r2SCANh run on MgMoN2 (P-6m2) finished: calculated direct band gap = 1.80 eV, calculated band gap with SOC = 0.79 eV, density = 6.38 g cm⁻³, ΔE vs. competing phases = 42 meV per atom
HSE run on Li3BiSn2O8 (P43212) finished: calculated direct band gap = 3.33 eV
HSE run on TaCa₂O₄F (Pnma) finished: calculated direct band gap = 6.09 eV, density = 4.84 g cm⁻³
HSE run on BiSb₂AsO₆ (P1̄) finished: calculated direct band gap = 3.47 eV
HSE run on PbO (Ibam) finished: calculated direct band gap = 3.15 eV; vs expt.: PbO (P4/nmm): smallest direct gap 2.84 eV (300 K, optical absorption)
HSE run on RuZrTe (F4̄3m) finished: calculated direct band gap = 1.82 eV
HSE run on InScTeO₆ (P321) finished: calculated direct band gap = 4.29 eV, calculated band gap with SOC = 4.23 eV
HSE run on ZnCdS₂ (Cmmm) finished: calculated direct band gap = 2.72 eV, calculated band gap with SOC = 2.71 eV
HSE run on AgTlSi₂O₆ (C2/c) finished: calculated direct band gap = 2.50 eV, calculated band gap with SOC = 2.38 eV
HSE run on NaLi3Mo6Se6S2 (R3) finished: calculated direct band gap = 2.14 eV
r2SCAN+rVV10 run on LiAgMgSnO4 (P21/c) finished: calculated direct band gap = 2.00 eV
r²SCAN run on WAlBiO₆ (P3) finished: calculated direct band gap = 2.84 eV
HSE run on Mg₂PbO₄ (Pnma) finished: calculated direct band gap = 2.18 eV, calculated band gap with SOC = 2.20 eV
GGA-PBEsol run on C-type samarium sesquioxide (remark: 4f levels left out) finished: calculated direct band gap = 3.80 eV; vs expt.: band gap 5.0 eV (cubic)
HSE run on PbCaS₂ (P4/mmm) finished: calculated direct band gap = 1.06 eV
HSE run on ilmenite-type lithium metaniobate (R3̄) finished: calculated direct band gap = 5.61 eV, calculated band gap with SOC = 5.61 eV, density = 4.40 g cm⁻³, ΔE vs. competing phases = 24 meV per atom; vs expt.: LiNbO3 (R3c): smallest direct gap 3.9 eV (single crystal, 298 K, direct transition), band gap 3.9 eV, density 4.7 g/cm³ (single crystal, Li-deficient)
r²SCAN run on Zn2SeS (P-4m2) finished: calculated direct band gap = 2.16 eV
HSE run on LiKGeAs₂ (I4̄m2) finished: calculated direct band gap = 0.37 eV, calculated band gap with SOC = 0.25 eV
HSE run on NdAlO₃ (neodymium aluminum oxide) (Imma) (remark: 4f levels left out) finished: calculated direct band gap = 5.27 eV
HSE run on ScSnS2Br (Pnma) finished: calculated direct band gap = 2.05 eV, calculated band gap with SOC = 1.74 eV
HSE run on ReSbSiO₈ (C222₁) finished: calculated direct band gap = 4.04 eV, calculated band gap with SOC = 4.04 eV
HSE run on Cu2CdHfS4 (P-42m) finished: calculated direct band gap = 2.82 eV, calculated band gap with SOC = 2.64 eV
HSE run on Zn₂Mg₂Ba₂B₃As₄N₃ (P1̄) finished: calculated direct band gap = 0.97 eV, calculated band gap with SOC = 0.86 eV
HSE run on Al₃O₃N (R3̄m) finished: calculated direct band gap = 5.86 eV